Within r2SCAN+rVV10, DyBiSe3 (R3m, #160) is found to have a cell volume per atom of 28.4 Å³ per atom.
GdCdIn2(001) surface (Cmcm, #63) was studied in r2SCAN, where its E_vac − EF equals 3.69 eV.
Within r2SCAN+D4, PtSeS (P3m1, #156) is found to have a rigidity modulus of 31 GPa and an E of 76 GPa.
Within RPBE, Hf4AlSi(001) surface (I422, #97) (slab: large) is found to have a ΔE_ads(CO) at the RPBE level of -2.688 eV.
LiGdCu2Sb2 (P3m1, #156) was studied in r2SCAN (remark: the magnetic order is undecided), where its largest site-resolved magnetic moment equals 7.05 μB, its magnetic polarization J equals 0.00 T and its ferromagnetic stabilization energy relative to the lowest competing magnetic order equals -1 meV per magnetic atom.
Within r2SCAN+rVV10, Ge3Si(110) surface (P-4m2, #115) is found to have an ionization potential (IP) of 4.85 eV.
F_{i} in Sc3GaN (Pm-3m, #221) was studied in r2SCAN, where its Eb of one added F atom equals 3.49 eV, its partial atomic volume of a single added F atom equals 7.0 Å3 and its change in total magnetization of the cell upon insertion of one F atom equals 0.00 μB.
Within r2SCAN+rVV10, Tm2Te5O13 (P-1) is found to have a cell volume per atom of 14.7 Å³ per atom. In the lab, it shows a volume of 15.09 Å³/atom (diffraction).
Mg4Sb2O9 (P-3c1) was studied in derived from HSE06, and from the study of self-trapping (r2SCAN, with the carrier's self-interaction removed), with any spin-orbit correction, where its calculated Eg (incl. any SOC shift) − STH level depth equals 2.88 eV.
Within PBEsol, the (110) surface of V6Si5 (Ibam) is found to have a specific surface energy of 2.54 J/m2.
Within r2SCAN+rVV10, half-Heusler ZrRuSb is found to have a bulk modulus of 152 GPa.
In3GaP4 (P-43m, #215) was studied in HSE06, where its calculated direct gap Eg^dir equals 1.58 eV and its calculated E_gap with SO coupling equals 1.55 eV. Experimentally, In0.75Ga0.25P (P63mc) has a band gap of 1.6 eV (nanostructure, 10 K, photoluminescence assigned to band-to-band emission).